Computed values

Task: estimate the r2SCAN+rVV10 result for Al2SbAs (space group P-4m2).
Answer: mean coefficient of linear thermal expansion at 1000 K 5.5 10⁻⁶/K and mean coefficient of linear thermal expansion at 1300 K 5.5 10⁻⁶/K

Q: What does r2SCAN meta-GGA give for omega-phase titanium?
A: The mean coefficient of linear thermal expansion at 1000 K is 10.6 10⁻⁶/K and the mean coefficient of linear thermal expansion at 1300 K is 10.5 10⁻⁶/K.

Q: What does r2SCAN meta-GGA give for NiCu3 intermetallic (space group Cmmm)?
A: The mean coefficient of linear thermal expansion at 1000 K is 14.5 10⁻⁶/K.

Task: estimate the r2SCAN+U result for perovskite YTiO3 (space group Pnma).
Answer: mean coefficient of linear thermal expansion at 1000 K 11.4 10⁻⁶/K

Task: estimate the r2SCAN meta-GGA result for MnCoGe (space group P3m1).
Answer: mean coefficient of linear thermal expansion at 1000 K 11.8 10⁻⁶/K

Task: estimate the r2SCAN meta-GGA result for the barium calcium ruthenium oxide Ba3CaRu2O9 (space group P-3m1).
Answer: mean coefficient of linear thermal expansion at 1000 K 12.0 10⁻⁶/K and mean coefficient of linear thermal expansion at 1300 K 12.1 10⁻⁶/K

Task: estimate the r2SCAN meta-GGA result for CuGeSiP3 (space group Cm).
Answer: mean coefficient of linear thermal expansion at 100 K 1.8 10⁻⁶/K, mean coefficient of linear thermal expansion at 200 K 4.8 10⁻⁶/K, mean coefficient of linear thermal expansion at room temperature 6.2 10⁻⁶/K, mean coefficient of linear thermal expansion at 400 K 6.8 10⁻⁶/K, mean coefficient of linear thermal expansion at 500 K 7.1 10⁻⁶/K and mean coefficient of linear thermal expansion at 700 K 7.4 10⁻⁶/K

Q: What does r2SCAN meta-GGA give for C40 chromium disilicide (space group P6222)?
A: The mean coefficient of linear thermal expansion at 1000 K is 9.1 10⁻⁶/K and the mean coefficient of linear thermal expansion at 1300 K is 9.2 10⁻⁶/K.

Experimentally, Cu3AsS4 (phase not stated) has a linear thermal expansion coefficient of 3.2 10⁻⁶/K (300 K).
Task: estimate the r2SCAN meta-GGA result for luzonite Cu3AsS4.
Answer: mean coefficient of linear thermal expansion at 100 K 5.8 10⁻⁶/K, mean coefficient of linear thermal expansion at 200 K 10.9 10⁻⁶/K, mean coefficient of linear thermal expansion at room temperature 12.6 10⁻⁶/K, mean coefficient of linear thermal expansion at 400 K 13.3 10⁻⁶/K, mean coefficient of linear thermal expansion at 500 K 13.7 10⁻⁶/K and mean coefficient of linear thermal expansion at 700 K 14.2 10⁻⁶/K

Task: estimate the r2SCAN+rVV10 result for 1T-zirconium diselenide.
Answer: mean coefficient of linear thermal expansion at 100 K 11.3 10⁻⁶/K, mean coefficient of linear thermal expansion at 200 K 13.6 10⁻⁶/K, mean coefficient of linear thermal expansion at room temperature 14.1 10⁻⁶/K, mean coefficient of linear thermal expansion at 400 K 14.3 10⁻⁶/K, mean coefficient of linear thermal expansion at 500 K 14.4 10⁻⁶/K and mean coefficient of linear thermal expansion at 700 K 14.5 10⁻⁶/K

Q: What does r2SCAN meta-GGA give for hexagonal magnesium diboride?
A: The mean coefficient of linear thermal expansion at 1000 K is 12.5 10⁻⁶/K.

Q: What does r2SCAN meta-GGA give for orthorhombic nickel germanide?
A: The mean coefficient of linear thermal expansion at 100 K is 7.3 10⁻⁶/K, the mean coefficient of linear thermal expansion at 200 K is 11.1 10⁻⁶/K, the mean coefficient of linear thermal expansion at room temperature is 12.1 10⁻⁶/K, the mean coefficient of linear thermal expansion at 400 K is 12.6 10⁻⁶/K, the mean coefficient of linear thermal expansion at 500 K is 12.8 10⁻⁶/K and the mean coefficient of linear thermal expansion at 700 K is 13.0 10⁻⁶/K.

Task: estimate the r2SCAN+U result for 9R-barium manganite (space group R-3m).
Answer: mean coefficient of linear thermal expansion at 100 K 6.0 10⁻⁶/K, mean coefficient of linear thermal expansion at 200 K 9.4 10⁻⁶/K, mean coefficient of linear thermal expansion at room temperature 11.0 10⁻⁶/K, mean coefficient of linear thermal expansion at 400 K 11.8 10⁻⁶/K, mean coefficient of linear thermal expansion at 500 K 12.2 10⁻⁶/K and mean coefficient of linear thermal expansion at 700 K 12.6 10⁻⁶/K

Task: estimate the r2SCAN+rVV10 result for Mg3ZnSe4 (space group P-43m).
Answer: mean coefficient of linear thermal expansion at 100 K 1.5 10⁻⁶/K, mean coefficient of linear thermal expansion at 200 K 4.9 10⁻⁶/K, mean coefficient of linear thermal expansion at room temperature 6.0 10⁻⁶/K, mean coefficient of linear thermal expansion at 400 K 6.4 10⁻⁶/K, mean coefficient of linear thermal expansion at 500 K 6.6 10⁻⁶/K and mean coefficient of linear thermal expansion at 700 K 6.8 10⁻⁶/K

Q: What does r2SCAN meta-GGA give for the strontium niobium nitride Sr2NbN3 (space group C2/c)?
A: The mean coefficient of linear thermal expansion at 1000 K is 10.8 10⁻⁶/K and the mean coefficient of linear thermal expansion at 1300 K is 10.9 10⁻⁶/K.

Task: estimate the r2SCAN meta-GGA result for magnesium boron nitride (Mg3BN3) (space group P4/mmm).
Answer: mean coefficient of linear thermal expansion at 100 K 4.1 10⁻⁶/K, mean coefficient of linear thermal expansion at 200 K 9.2 10⁻⁶/K, mean coefficient of linear thermal expansion at room temperature 11.5 10⁻⁶/K, mean coefficient of linear thermal expansion at 400 K 12.5 10⁻⁶/K, mean coefficient of linear thermal expansion at 500 K 13.1 10⁻⁶/K and mean coefficient of linear thermal expansion at 700 K 13.7 10⁻⁶/K

Task: estimate the r2SCAN+rVV10 result for alpha-antimony(III) telluride.
Answer: mean coefficient of linear thermal expansion at 1000 K 15.2 10⁻⁶/K

Task: estimate the r2SCAN meta-GGA result for CaFe2O4-type strontium indate.
Answer: mean coefficient of linear thermal expansion at 100 K 4.3 10⁻⁶/K, mean coefficient of linear thermal expansion at 200 K 7.7 10⁻⁶/K, mean coefficient of linear thermal expansion at room temperature 9.3 10⁻⁶/K, mean coefficient of linear thermal expansion at 400 K 10.0 10⁻⁶/K, mean coefficient of linear thermal expansion at 500 K 10.4 10⁻⁶/K and mean coefficient of linear thermal expansion at 700 K 10.7 10⁻⁶/K

Task: estimate the r2SCAN+rVV10 result for Cu2Bi2YO4Se2 (space group I4/mmm).
Answer: mean coefficient of linear thermal expansion at 1000 K 13.5 10⁻⁶/K and mean coefficient of linear thermal expansion at 1300 K 13.5 10⁻⁶/K

Q: What does r2SCAN meta-GGA give for Al4BaSb2O12 (space group I4/m)?
A: The mean coefficient of linear thermal expansion at 100 K is 2.0 10⁻⁶/K, the mean coefficient of linear thermal expansion at 200 K is 4.3 10⁻⁶/K, the mean coefficient of linear thermal expansion at room temperature is 5.9 10⁻⁶/K, the mean coefficient of linear thermal expansion at 400 K is 6.8 10⁻⁶/K, the mean coefficient of linear thermal expansion at 500 K is 7.4 10⁻⁶/K and the mean coefficient of linear thermal expansion at 700 K is 7.9 10⁻⁶/K.

Task: estimate the r2SCAN meta-GGA result for lanthanum lutetium oxide (LaLuO3) (space group Pnma).
Answer: mean coefficient of linear thermal expansion at 1000 K 8.7 10⁻⁶/K and mean coefficient of linear thermal expansion at 1300 K 8.8 10⁻⁶/K

Task: estimate the r2SCAN meta-GGA result for Ti2GeSi3 (space group C2221).
Answer: mean coefficient of linear thermal expansion at 100 K 4.6 10⁻⁶/K, mean coefficient of linear thermal expansion at 200 K 8.9 10⁻⁶/K, mean coefficient of linear thermal expansion at room temperature 10.4 10⁻⁶/K, mean coefficient of linear thermal expansion at 400 K 11.0 10⁻⁶/K, mean coefficient of linear thermal expansion at 500 K 11.3 10⁻⁶/K and mean coefficient of linear thermal expansion at 700 K 11.6 10⁻⁶/K

Q: What does r2SCAN+rVV10 give for stannite-type CdCu2SiTe4?
A: The mean coefficient of linear thermal expansion at 200 K is 7.9 10⁻⁶/K, the mean coefficient of linear thermal expansion at room temperature is 8.6 10⁻⁶/K, the mean coefficient of linear thermal expansion at 400 K is 8.9 10⁻⁶/K, the mean coefficient of linear thermal expansion at 500 K is 9.1 10⁻⁶/K, the mean coefficient of linear thermal expansion at 700 K is 9.2 10⁻⁶/K and the mean coefficient of linear thermal expansion at 1000 K is 9.2 10⁻⁶/K.

Task: estimate the r2SCAN meta-GGA result for PdMn3N antiperovskite.
Answer: mean coefficient of linear thermal expansion at 100 K 7.2 10⁻⁶/K, mean coefficient of linear thermal expansion at 200 K 10.7 10⁻⁶/K, mean coefficient of linear thermal expansion at room temperature 12.2 10⁻⁶/K, mean coefficient of linear thermal expansion at 400 K 12.8 10⁻⁶/K, mean coefficient of linear thermal expansion at 500 K 13.2 10⁻⁶/K and mean coefficient of linear thermal expansion at 700 K 13.4 10⁻⁶/K

Task: estimate the r2SCAN meta-GGA result for CrB-type PtHf.
Answer: mean coefficient of linear thermal expansion at 1000 K 8.3 10⁻⁶/K

Task: estimate the r2SCAN meta-GGA result for pentatungsten trisilicide (W5Si3) (space group I4/mcm).
Answer: mean coefficient of linear thermal expansion at 1000 K 7.5 10⁻⁶/K and mean coefficient of linear thermal expansion at 1300 K 7.6 10⁻⁶/K

Experiment gives C (Fd-3m) a linear thermal expansion coefficient of 1 10⁻⁶/K (293 K, selected literature value).
Task: estimate the r2SCAN meta-GGA result for carbon (C) (space group Fd-3m).
Answer: mean coefficient of linear thermal expansion at 200 K 0.3 10⁻⁶/K, mean coefficient of linear thermal expansion at room temperature 1.1 10⁻⁶/K, mean coefficient of linear thermal expansion at 400 K 1.9 10⁻⁶/K, mean coefficient of linear thermal expansion at 500 K 2.7 10⁻⁶/K, mean coefficient of linear thermal expansion at 700 K 3.6 10⁻⁶/K and mean coefficient of linear thermal expansion at 1000 K 4.3 10⁻⁶/K

Task: estimate the r2SCAN meta-GGA result for Ti3O (space group P-31c).
Answer: mean coefficient of linear thermal expansion at 1000 K 9.1 10⁻⁶/K and mean coefficient of linear thermal expansion at 1300 K 9.3 10⁻⁶/K

Q: What does r2SCAN meta-GGA give for Zn2Ge3O8 (space group P4332)?
A: The mean coefficient of linear thermal expansion at 100 K is 1.4 10⁻⁶/K, the mean coefficient of linear thermal expansion at 200 K is 3.7 10⁻⁶/K, the mean coefficient of linear thermal expansion at room temperature is 5.3 10⁻⁶/K, the mean coefficient of linear thermal expansion at 400 K is 6.1 10⁻⁶/K, the mean coefficient of linear thermal expansion at 500 K is 6.6 10⁻⁶/K and the mean coefficient of linear thermal expansion at 700 K is 7.1 10⁻⁶/K.

Q: What does r2SCAN meta-GGA give for silver titanium phosphate (AgTi2(PO4)3) (space group R-3c)?
A: The mean coefficient of linear thermal expansion at 100 K is -1.4 10⁻⁶/K, the mean coefficient of linear thermal expansion at 200 K is -0.6 10⁻⁶/K, the mean coefficient of linear thermal expansion at room temperature is 0.2 10⁻⁶/K, the mean coefficient of linear thermal expansion at 400 K is 0.7 10⁻⁶/K, the mean coefficient of linear thermal expansion at 500 K is 1.1 10⁻⁶/K and the mean coefficient of linear thermal expansion at 700 K is 1.6 10⁻⁶/K.

Task: estimate the r2SCAN meta-GGA result for yttrium carbonate (Y2(CO3)3) (space group I213).
Answer: mean coefficient of linear thermal expansion at 100 K 0.9 10⁻⁶/K, mean coefficient of linear thermal expansion at 200 K 3.6 10⁻⁶/K, mean coefficient of linear thermal expansion at room temperature 4.6 10⁻⁶/K, mean coefficient of linear thermal expansion at 400 K 5.1 10⁻⁶/K, mean coefficient of linear thermal expansion at 500 K 5.5 10⁻⁶/K and mean coefficient of linear thermal expansion at 700 K 5.9 10⁻⁶/K

Q: What does r2SCAN meta-GGA give for GaAl3P4 (space group P-43m)?
A: The mean coefficient of linear thermal expansion at 100 K is 0.3 10⁻⁶/K, the mean coefficient of linear thermal expansion at 200 K is 2.7 10⁻⁶/K, the mean coefficient of linear thermal expansion at room temperature is 4.0 10⁻⁶/K, the mean coefficient of linear thermal expansion at 400 K is 4.5 10⁻⁶/K, the mean coefficient of linear thermal expansion at 500 K is 4.8 10⁻⁶/K and the mean coefficient of linear thermal expansion at 700 K is 5.1 10⁻⁶/K.